{"compound": "Fe2CoNi2", "space_group": "Imm2", "method": "PBE", "energy of formation [eV/atom]": -0.02}
{"compound": "MoSeTe", "space_group": "P6_3mc", "system": "2D form, 1 ML", "method": "LDA", "remark": "doubtful", "ionization energy [eV]": 5.00}
{"compound": "WVSe2Te2", "space_group": "P-6m2", "system": "neutral selenium self-interstitial, 24-atom simulation cell", "method": "rVV10", "density of states within about 0.4 eV of the Fermi level [states/eV per atom]": 0.409, "spin polarisation near the Fermi level [%]": -9.81, "net spin moment of the cell [μB]": 1.211, "largest spin moment on one atom [μB]": 0.521}
{"compound": "Sn2CGe", "space_group": "Cm", "system": "B substituting for Sn (next to 1 C), 1 in 18", "method": "RPBE", "remark": "doubtful: it includes the strain energy of another functional's geometry", "substitution energy [eV]": 0.21}
{"compound": "Hf2SSe2Te", "space_group": "P3m1", "system": "Sb substituting for Te, 1 in 4", "method": "r2SCAN", "remark": "doubtful: it includes the strain energy of another functional's geometry", "substitution energy [eV]": 1.49}
{"compound": "(100)-oriented Sr2MgB2O6 surface", "space_group": "C2/m", "system": "4.0 Å thick film", "method": "MACE-MPA-0+D3(BJ) (machine-learned potential)", "surface energy [J/m2]": 1.31}
{"compound": "(010)-oriented LiBC5 surface", "space_group": "Amm2", "system": "7.6 Å thick film", "method": "PBE", "electron affinity [eV]": 4.67}
{"compound": "tellurium(IV) oxide (TeO2)", "space_group": "P4_32_12", "method": "PBE", "remark": "doubtful: it includes the strain energy of another functional's geometry", "energy of formation [eV/atom]": -1.02, "lab value": "formation enthalpy -322.7 kJ/mol"}
{"compound": "KSrCO3F", "space_group": "P-6m2", "method": "HSE06@PBE", "computed widest gap near the Fermi level [eV]": 6.002, "computed gap between filled and empty levels [eV]": 6.002, "lab value": "optical gap 6.36 eV (single crystal, UV transmission cut-off wavelength)"}
{"compound": "LaCr2BO6", "space_group": "R32", "system": "neutral chromium antisite on the lanthanum site, 40 atoms per supercell, pure elements as reference", "method": "PBE", "defect formation energy [eV]": 2.95}
{"compound": "ordered Sr0.25Ca0.75Mg2", "space_group": "P3m1", "system": "substitutional sodium impurity at the calcium site (next to 1 Ca, 12 Mg and 3 Sr), on 1 of 9 sublattice sites", "method": "PBE", "lattice constant a [Å]": 6.322, "lattice constant c [Å]": 10.06, "mean distance from the doped site to its 16 nearest neighbours [Å]": 3.737, "change in volume per atom [%]": -0.135}
{"compound": "HfSeS", "space_group": "P3m1", "system": "sheet, 4 layers", "method": "LDA", "computed band gap [eV]": 0.38}
{"compound": "SnSi2N4", "space_group": "Pm", "method": "r2SCAN", "mean electronic relative permittivity": 4.753, "long-wavelength refractive index (mean over directions)": 2.180}
{"compound": "LiBeAs", "system": "film with its surfaces parallel to the (100) planes, ≈9-Å-thick layer, indices in the ordered crystal's lattice basis", "method": "r2SCAN", "ionization energy [eV]": 4.43}
{"compound": "AuReO4", "space_group": "I41/a", "method": "LDA", "computed band gap [eV]": 0.80}
{"compound": "Bi2SbGaTe6", "space_group": "Cm", "system": "2D form, 2 monolayers", "method": "LDA", "remark": "doubtful", "electron affinity [eV]": 5.04}
{"compound": "ordered ThSi0.5Ge0.5", "space_group": "Pmc2_1", "method": "r2SCAN", "lattice constant a [Å]": 4.275, "lattice constant b [Å]": 5.944, "lattice constant c [Å]": 7.917, "density [g/cm³]": 9.324, "mean distance to the nearest neighbour [Å]": 2.937, "shortest distance between two atoms [Å]": 2.813}
{"compound": "ordered SnSe1.25S0.75", "space_group": "Cm", "method": "HSE06@PBE", "computed band gap [eV]": 1.21}
{"compound": "indium metal (In)", "system": "film with its surfaces parallel to the (001) planes, ca. 13 Å thick, outermost indium exchanged for palladium", "method": "PBEsol", "work function [eV]": 4.11}
{"compound": "(11-20)-oriented CdSiCTe surface", "space_group": "R3m", "system": "7.8 Å thick film", "method": "PBEsol", "surface energy [J/m2]": 0.49}
{"compound": "Pb2SnSe2Te", "space_group": "Imm2", "method": "HSE06", "computed band gap [eV]": 0.32}
{"compound": "Hf3Zr2Sn", "space_group": "Pmm2", "method": "PBEsol", "lattice constant a [Å]": 3.183, "lattice constant b [Å]": 15.16, "lattice constant c [Å]": 5.388}
{"compound": "AlGaS3", "space_group": "R3c", "method": "PBEsol", "hole mass (harmonic mean over directions) [m_e]": 0.599, "shear modulus (Hill average) [GPa]": 45.89, "Young's modulus (Hill average) [GPa]": 119.6, "elastic constant C11 [GPa]": 173.5, "elastic constant C12 [GPa]": 78.49, "elastic constant C13 [GPa]": 59.35}
{"compound": "SiGeC4N8", "space_group": "P-43m", "method": "LDA", "remark": "doubtful: it includes the strain energy of another functional's geometry", "energy of mixing from SiC2N4 and GeC2N4 in the Pn-3m structure [meV/atom]": -0.244}